{"formula": "MgNi3Sc4", "sg": "Im-3m", "xc": "PET-OMAD-S (machine-learned potential)", "Voigt–Reuss–Hill shear modulus [GPa]": 46.24, "E_Hill [GPa]": 119.0, "maximum phonon frequency at Γ (simulation cell) [cm⁻¹]": 390.7, "energy relative to the composition-weighted average of MgSc and NiSc in their Pm-3m forms [meV atom⁻¹]": 92.69, "polycrystalline Poisson's ratio ν (Hill average)": 0.287, "isotropic aggregate VP [km s⁻¹]": 5.700}
{"formula": "ReOs", "sg": "No. 51", "xc": "LDA", "calculated bandgap energy [eV]": 0.00}
{"formula": "Ti5Ir4Al", "sg": "No. 123", "xc": "r2SCAN+SOC", "density of states within about 0.2 eV of the Fermi energy [states/eV per atom]": 0.959}
{"formula": "MoRu4Co", "sg": "No. 146", "xc": "HSE06", "C33 [GPa]": 369.8, "C44 [GPa]": 151.3, "polycrystalline Poisson's ratio ν (Hill average)": 0.297, "isotropic aggregate VP [km s⁻¹]": 6.444, "polycrystalline transverse sound velocity [km s⁻¹]": 3.462, "Debye temperature from elastic wave velocities [K]": 488.6}
{"formula": "MoRu", "sg": "No. 221", "xc": "PBEsol+SOC", "maximum absolute site-resolved orbital moment m_orb [Bohr magnetons]": 0.006}
{"formula": "BaCuGe3", "sg": "No. 42", "xc": "SOGGA11", "density of states within about 0.4 eV of the Fermi energy [states/eV per atom]": 0.270}
{"formula": "Sc2GaAlN4", "sg": "No. 156", "xc": "r²SCAN", "lowest optical phonon frequency at Γ (imaginary shown as negative) [cm⁻¹]": 104.2}
{"formula": "wolframite-type gallium niobate", "xc": "GGA-PBEsol", "E_form [eV per atom]": -2.39}
{"formula": "GaAl2PAs2", "sg": "Imm2", "xc": "GGA-PBEsol", "V/N [Å³/atom]": 22.0}
{"formula": "KAg2SbSe4", "sg": "No. 121", "xc": "HSE06", "lowest optical phonon frequency at Γ (imaginary shown as negative) [cm⁻¹]": 18.79}
{"formula": "TiCo2In", "sg": "Fm-3m", "xc": "r2SCAN+rVV10", "remark": "doubtful", "density of states within about 0.2 eV of the Fermi energy [states/eV per atom]": 0.467, "mean magnitude of the group velocity on the Fermi surface [10⁵ m/s]": 3.620, "spin polarisation near the Fermi level [%]": 23.19, "largest local spin magnetic moment μ_spin [Bohr magnetons]": 0.980}
{"formula": "Nb5Fe", "sg": "No. 123", "case": "+0.8% biaxial strain in the (001) plane", "xc": "GGA-PBEsol", "remark": "without LO-TO splitting", "maximum zone-center phonon frequency (no LO-TO splitting) [cm⁻¹]": 241}
{"formula": "CuZn2Ga", "sg": "No. 25", "xc": "HSE12s", "V/N [Å³/atom]": 14.6}
{"formula": "MnP-type palladium monosilicide", "case": "-3.6% biaxial strain in the (100) plane, other dimensions held", "xc": "r²SCAN", "remark": "without LO-TO splitting", "maximum zone-center phonon frequency (no LO-TO splitting) [cm⁻¹]": 420}
{"formula": "BaPbWO6", "sg": "No. 149", "xc": "HSE06", "V/N [Å³/atom]": 16.4}
{"formula": "Al2Ga2SbAs3", "sg": "No. 25", "case": "+1.5% biaxial strain in the (001) plane, other dimensions held", "xc": "LDA", "ΔE vs. the undeformed cell [meV atom⁻¹]": 5.008, "half-trace of the in-plane stress tensor (compression negative) [GPa]": 2.241}
{"formula": "Ta4ZnPd5", "sg": "No. 65", "xc": "LDA", "remark": "doubtful: it includes the strain energy of another functional's geometry", "E_form [eV per atom]": -0.25}
{"formula": "BaRh2Sb", "sg": "No. 166", "xc": "MACE-MPA-0 (machine-learned potential)", "V/N [Å³/atom]": 25.7}
{"formula": "W2Ti2Ge3Si5", "sg": "No. 99", "xc": "vdW-DF3-opt1", "density of states within about 0.4 eV of the Fermi energy [states/eV per atom]": 0.357}
{"formula": "BaAlGaO4", "sg": "No. 1", "xc": "HSE06", "remark": "doubtful", "hole conductivity effective mass (directional harmonic mean) [m_e]": 4.636}
{"formula": "PdSnSb", "sg": "No. 216", "xc": "HSE06", "E_form [eV per atom]": -0.38}
{"formula": "Au2ZnIn2Se4S", "sg": "Cm", "xc": "r²SCAN", "remark": "doubtful: this method may have relaxed the cell to another structure than the given one", "E_form [eV per atom]": -0.48}
{"formula": "TiSiC2", "sg": "No. 160", "xc": "PET-OMAD-S (machine-learned potential)", "bulk modulus K [GPa]": 180}
{"formula": "Ca5Cd", "sg": "P4/mmm", "xc": "r²SCAN", "V/N [Å³/atom]": 38.0}
{"formula": "MoV2TaC4", "sg": "No. 25", "xc": "GGA-PBEsol", "lowest optical phonon frequency at Γ (imaginary shown as negative) [cm⁻¹]": 126.8}
{"formula": "BeCdSe2", "sg": "No. 31", "xc": "BLYP", "V/N [Å³/atom]": 23.9}
{"formula": "palladium diselenide", "sg": "No. 58", "xc": "MS0", "density of states within about 0.2 eV of the Fermi energy [states/eV per atom]": 0.529}
{"formula": "digallium pentatelluride", "sg": "No. 87", "xc": "DD-r2SCANH+SOC", "calculated minimum direct band gap [eV]": 1.631, "experiment": "Ga2Te5 (I4/m): smallest direct gap = 1.36 eV (film, optical absorption corrected for scattering)"}
{"formula": "Zr3Au6Fe2Co", "sg": "No. 12", "xc": "PBEsol+DMFT", "largest local d moment surviving at long times in the paramagnet [Bohr magnetons]": 0.274, "highest instantaneous on-site magnetic moment of the d electrons [Bohr magnetons]": 1.869, "quasiparticle mass renormalisation": 1.182}
{"formula": "Ga4SiO8", "sg": "No. 12", "case": "+1.5% biaxial strain in the (001) plane", "xc": "r²SCAN", "ΔE vs. the undeformed cell [meV atom⁻¹]": 5.206, "half-trace of the in-plane stress tensor (compression negative) [GPa]": 5.274}
{"formula": "SiC2N4", "sg": "No. 224", "xc": "GGA-PBEsol", "remark": "without LO-TO splitting", "maximum zone-center phonon frequency (no LO-TO splitting) [cm⁻¹]": 2422}
{"formula": "WPt2", "sg": "No. 139", "xc": "LDA", "density of states within about 0.2 eV of the Fermi energy [states/eV per atom]": 0.549}